First-principles data

Compound	Symmetry	Method	Formation energy [eV per atom]	lab value
monoclinic Ni(SCN)2 (nickel(II) thiocyanate)	No. 12	r²SCAN+rVV10	0.10	formation enthalpy = 22.8 kcal/mol, or 0.141 eV/atom (298 K)
monoclinic BaCaFe4O7	No. 9	r²SCAN+U	-2.11	-
orthorhombic Al4VO7	No. 63	r²SCAN+U	-3.09	-
hexagonal LuAuGe	No. 186	r²SCAN	-0.82	-
orthorhombic BaAg2SiS4	No. 23	r²SCAN	-1.07	-
β-silver orthovanadate	-	r²SCAN	-1.23	-
rhombohedral RbYbO2	No. 166	r²SCAN	-2.71	-
monoclinic CaY2Te4	No. 10	r²SCAN+rVV10	-1.74	-
monoclinic Sr4Cu2O7	No. 14	r²SCAN	-2.20	-
monoclinic Tm2Cr2C3	No. 12	r²SCAN	-0.40	-
rhombohedral ZnF3	No. 167	r²SCAN	-1.85	-
tetragonal Ba4SnS5	No. 79	r²SCAN+rVV10	-2.04	-
triclinic SrH4P2O6	No. 2	r²SCAN+rVV10	-1.94	-
LaMoN3	R3c	r²SCAN	-1.10	-
monoclinic In3AsS3	No. 8	r²SCAN+rVV10	-0.58	-
monoclinic CaV2O6 (calcium metavanadate)	No. 12	r²SCAN	-2.81	formation enthalpy = -2.682 eV/atom (298 K, Kubaschewski's thermochemical tables)
orthorhombic NaY(BH4)4 (sodium yttrium borohydride)	No. 20	r²SCAN	-0.33	-
rhombohedral Ba6Co2ON6	No. 148	r²SCAN	-0.87	-
orthorhombic FeZrF6	No. 71	r²SCAN+U	-3.47	-
monoclinic CuNiCr2O8	No. 12	r²SCAN+U	-1.46	-
monoclinic AgAsSe	No. 4	r²SCAN	-0.04	-
tetragonal YbRu2P2	No. 139	r²SCAN	-1.09	-
cubic Sr6Al7O16	No. 220	r²SCAN	-3.25	-
tetragonal Ba8Bi4H2O	No. 139	r²SCAN+rVV10	-1.36	-
tetragonal TaTe4 (tantalum tetratelluride)	No. 124	r²SCAN+rVV10	-0.28	-
tetragonal CaCo2As2	No. 139	r²SCAN	-0.60	-
orthorhombic Sn2(PO4)Cl (tin(II) chloride phosphate)	No. 40	r²SCAN	-1.84	-
tetragonal BaFe2P2	No. 139	r²SCAN	-0.81	-
sillimanite-type lithium zinc fluorosulfate	-	r²SCAN	-1.98	-
orthorhombic SrAg2O3	No. 59	r²SCAN	-1.13	-
6R-TaSe2	R3m	r²SCAN+rVV10	-0.93	-
Ba2PdO2F2	I4/mmm	r²SCAN	-2.77	-